{"formula": "rhombohedral Cu2ScAlO4", "sg": "#166", "case": "1/1 SL", "xc": "MACE-MPA-0+D3(BJ) (machine-learned potential)", "average volume per atom [Å³ per atom]": 11.4}
{"formula": "tetragonal Co2HfGe2", "sg": "#139", "xc": "PBEsol", "average volume per atom [Å³ per atom]": 14.0}
{"formula": "W3Ge", "sg": "Pm-3n", "xc": "PET-MAD-S 1.6 (machine-learned potential)", "average volume per atom [Å³ per atom]": 15.2}
{"formula": "tetragonal CrRu2Zn2", "sg": "#139", "xc": "PBEsol", "average volume per atom [Å³ per atom]": 13.0}
{"formula": "orthorhombic ZnGa2Se2S2", "sg": "#35", "case": "1/1 SL", "xc": "r2SCAN", "average volume per atom [Å³ per atom]": 22.3}
{"formula": "orthorhombic ZrTiSi2O8", "sg": "#51", "case": "2/2 SL", "xc": "PBEsol", "average volume per atom [Å³ per atom]": 10.3}
{"formula": "tetragonal SrCu2O2", "sg": "#141", "xc": "vdW-DF2", "average volume per atom [Å³ per atom]": 16.2}
{"formula": "tetragonal Fe4Ti2SiGe", "sg": "#123", "case": "1/1 SL", "xc": "r2SCAN", "average volume per atom [Å³ per atom]": 11.5}
{"formula": "WC-type zirconium monotelluride", "xc": "WC", "average volume per atom [Å³ per atom]": 23.3, "measured": "volume = 23.68 Å³/atom (diffraction)"}
{"formula": "wurtzite InP", "sg": "P63mc", "xc": "HSE06", "average volume per atom [Å³ per atom]": 25.7, "measured": "InP (F-43m): volume = 25.41 Å³/atom (diffraction)"}
{"formula": "monoclinic HfZrAl", "sg": "#12", "case": "2/2 SL", "xc": "HSE06", "average volume per atom [Å³ per atom]": 20.4}
{"formula": "Li2TaNbO4", "sg": "P-6m2", "case": "3 + 3 superlattice", "xc": "MACE-MPA-0 (machine-learned potential)", "average volume per atom [Å³ per atom]": 10.0}
{"formula": "rhombohedral tungsten diboride", "sg": "#166", "xc": "HISS", "average volume per atom [Å³ per atom]": 9.4, "measured": "WB2 (P6/mmm): volume = 8.03 Å³/atom (diffraction)"}
{"formula": "tetragonal VZnGa2", "sg": "#119", "xc": "r2SCAN", "average volume per atom [Å³ per atom]": 14.3}
{"formula": "monoclinic CdHgMg4S2Te3Se", "sg": "#8", "case": "1/1 SL", "xc": "PBEsol", "average volume per atom [Å³ per atom]": 28.8}
{"formula": "tetragonal La2Rh2Pd2BiSbAs2", "sg": "#99", "case": "1/1 SL", "xc": "r2SCAN", "average volume per atom [Å³ per atom]": 21.2}
{"formula": "rhombohedral perovskite potassium metaniobate", "xc": "SCAN", "average volume per atom [Å³ per atom]": 12.9, "measured": "KNbO3 (P4mm): volume = 12.98 Å³/atom (diffraction)"}
{"formula": "huanzalaite (magnesium wolframate)", "xc": "r2SCAN+rVV10", "average volume per atom [Å³ per atom]": 10.8, "measured": "volume = 11.00 Å³/atom (diffraction)"}
{"formula": "tetragonal MnCr", "sg": "#129", "case": "2/2 SL", "xc": "MEAM (force field)", "average volume per atom [Å³ per atom]": 12.2}
{"formula": "delafossite copper aluminum dioxide", "sg": "#166", "xc": "MS2", "average volume per atom [Å³ per atom]": 9.9, "measured": "volume = 10.04 Å³/atom (diffraction)"}
{"formula": "trigonal Zr2PdAuGa2", "sg": "#164", "case": "2/2 SL", "xc": "HSE06", "average volume per atom [Å³ per atom]": 17.7}
{"formula": "hexagonal Nb2Ir2SiGe", "sg": "#187", "xc": "PET-OMat-S (machine-learned potential)", "average volume per atom [Å³ per atom]": 15.4}
{"formula": "triclinic InAl2GaP2Sb2", "sg": "#1", "xc": "PET-OMat-S (machine-learned potential)", "average volume per atom [Å³ per atom]": 26.4}
{"formula": "CaLaTeSe", "sg": "P4mm", "case": "2 + 2 superlattice", "xc": "r2SCAN", "average volume per atom [Å³ per atom]": 30.5}
{"formula": "orthorhombic InGa2P2Sb", "sg": "#44", "xc": "PBEsol", "average volume per atom [Å³ per atom]": 24.3}
{"formula": "hexagonal NbMoRu2Co2", "sg": "#187", "case": "1/1 SL", "xc": "r2SCAN", "average volume per atom [Å³ per atom]": 13.3}
{"formula": "orthorhombic Co4Pt2Al3Ga3", "sg": "#47", "case": "2/2 SL", "xc": "SevenNet-0 (machine-learned potential)", "remark": "doubtful: it relaxed to a cell whose proportions differ from the given one's by over 8%", "average volume per atom [Å³ per atom]": 12.9}
{"formula": "rhombohedral NbSe2H", "sg": "#160", "xc": "LDA", "average volume per atom [Å³ per atom]": 15.8}
{"formula": "tetragonal LaYMgGa", "sg": "#99", "xc": "PET-OMat-S (machine-learned potential)", "average volume per atom [Å³ per atom]": 27.0}
{"formula": "hexagonal close-packed aluminium", "xc": "PET-MAD-S 1.6 (machine-learned potential)", "average volume per atom [Å³ per atom]": 16.0, "measured": "Al (Fm-3m): volume = 16.60 Å³/atom (diffraction)"}
{"formula": "monoclinic Zr2Ti2TeSSe6", "sg": "#6", "case": "2/2 SL", "xc": "r2SCAN+D3(BJ)", "average volume per atom [Å³ per atom]": 24.5}
{"formula": "orthorhombic ScTaIr2Sb2", "sg": "#31", "xc": "PBEsol", "average volume per atom [Å³ per atom]": 20.0}